Compound & Space group & System & Theory & Remark & Result & experiment \\
\hline
Al$_3$In$_5$P$_2$As$_2$Sb$_4$ & Cm & - & PBE+D3 & - & V/N 29.1 Å³ per atom & - \\
Cs$_2$PbSnI$_6$ & Pmc2$_1$ & - & MS2 & - & calculated band-gap energy 2.25 eV & Cs2PbSnI6 (alloy, Pnma): band gap 1.35 eV (film, optical absorption onset) \\
MnP-type palladium monosilicide(001) slab & - & thickness t = 12.3 Å & PBE & - & calculated band-gap energy 0.00 eV & bulk PdSi (B31, Pnma): band gap 0 eV (a metal, no gap) \\
Pb$_2$HfZrS$_6$ & Pmc2$_1$ & - & HSE03 & - & calculated band-gap energy 1.47 eV & - \\
Sn5S4Se6 & P-3m1 & - & PET-OMat-S+D3(BJ) (machine-learned potential) & - & K$_0$ 31 GPa & - \\
c-boron nitride & - & N$_{\mathrm{i}}$ (q = 0), calculated in a cell of 32 atoms & r2SCAN+rVV10 & - & total magnetic moment per cell 1 μ_B; largest atomic spin magnetic moment 0.340 μ_B & - \\
W & - & (110) film, about 11 Å thick, with Mo for the outermost W & RPBE & - & N(E) within ~0.2 eV of E$_F$ 0.781 states/eV per atom & - \\
Zn$_3$SiSe & P3m1 & two-dimensional structure, 3L & rev-vdW-DF2 & - & N(E) within ~0.2 eV of E$_F$ 0.210 states/eV per atom & - \\
hafnium titanate (HfTiO$_4$) & P2$_1$/m & (010) surface, thickness t = 7.3 Å & SCAN & doubtful: the cells may differ in a second way, such as a distortion that only some of them made, so their differences needn't come from the stated change & electron affinity 3.94 eV & - \\
Y$_2$AgAuTi$_4$O$_{12}$ & Pm & - & PBEsol & - & VRH shear modulus G 26.65 GPa; VRH-averaged elastic modulus E 71.87 GPa; maximum zone-centre phonon frequency ω$_{max}$ of the modelled cell 758.6 1/cm; ΔE$_{mix}$ vs. Pmn21 YAuTi$_2$O$_6$ and Pmn21 YAgTi$_2$O$_6$ 8.118 meV/atom; Poisson's ratio (Voigt–Reuss–Hill average) 0.348; longitudinal sound speed in the polycrystalline material 4.284 km/s & - \\
2H-elemental silver(0001) slab & - & thickness t = 7.1 Å & WC+SOC & - & N(E) within ~0.2 eV of E$_F$ 0.308 states/eV per atom & - \\
In$_4$Sn(010) slab & C2/m & thickness t = 7.1 Å & PBE & - & calculated band-gap energy 0.00 eV & - \\
MgAg$_2$ & Immm & - & PET-OMAD-S (machine-learned potential) & without LO-TO splitting & top zone-centre optical mode 231 1/cm & - \\
TiMo & Cmmm & (100) surface, 9.5 Å film & PET-OMat-S (machine-learned potential) & - & specific surface energy 2.29 J/m² & - \\
TiV2MoSi8 & Pmm2 & - & PBEsol & - & N(E) within ~0.4 eV of E$_F$ 0.516 states/eV per atom & - \\
Re$_3$Se$_4$Cl & P$\bar{1}$ & two-dimensional structure, 2L & PBE+D3(BJ) & - & energy of cleavage 0.45 J/m² & - \\
InAlO3 & R3m & (11-20) surface, 6.6 Å film & r²SCAN & - & E$_{vac}$ − E$_{VBM}$ 6.77 eV & - \\
ZnSc$_2$O$_4$ & R3m & - & MACE-MPA-0 (machine-learned potential) & - & elastic constant C$_{44}$ 47.95 GPa; maximum zone-centre phonon frequency ω$_{max}$ of the modelled cell 610.4 1/cm; Poisson's ratio (Voigt–Reuss–Hill average) 0.332; longitudinal sound speed in the polycrystalline material 7.304 km/s; aggregate shear-wave velocity V$_S$ 3.660 km/s; θ$_D$ from the mean sound velocity 530.6 K & - \\
Na$_2$Zn$_2$O$_3$ & P4$_3$2$_1$2 & N$_{\mathrm{O}}$ (4-fold site), 1 in every 12 substituted & r²SCAN & - & a-axis length 6.181 Å; unit-cell edge length c 9.356 Å; mean dopant-site bond length (CN = 2) 1.913 Å; per-atom volume change ΔV/V$_0$ 0.568 % & - \\
InGaSeTe & R3m & two-dimensional structure, 2L & HSE06@PBE & doubtful & E$_{vac}$ − E$_{VBM}$ 5.13 eV & - \\
SnGe$_2$(11$\bar{2}$0) slab & P3m1 & 6.3-Å-thick slab passivated with hydrogen & PBEsol & - & electron affinity 3.65 eV & - \\
YAl$_3$O$_6$ & R3 & Ge$_{\mathrm{Al}}$ (site 1 of 3), Ge doping level: 8.33% & LDA & - & total magnetic moment per cell 0.927 μ_B; largest atomic spin magnetic moment 0.190 μ_B & - \\
LaSH & P4/nmm & (100) surface, 16.3 Å film & revPBE+D3(BJ) & - & electron affinity 2.95 eV & - \\
AuCuO & Cmme & Vac$_{\mathrm{Cu}}$ (q = 0), calculated in a cell of 24 atoms & PBE+D3(BJ) & - & calculated gap between the highest occupied and lowest unoccupied levels 0.000 eV & - \\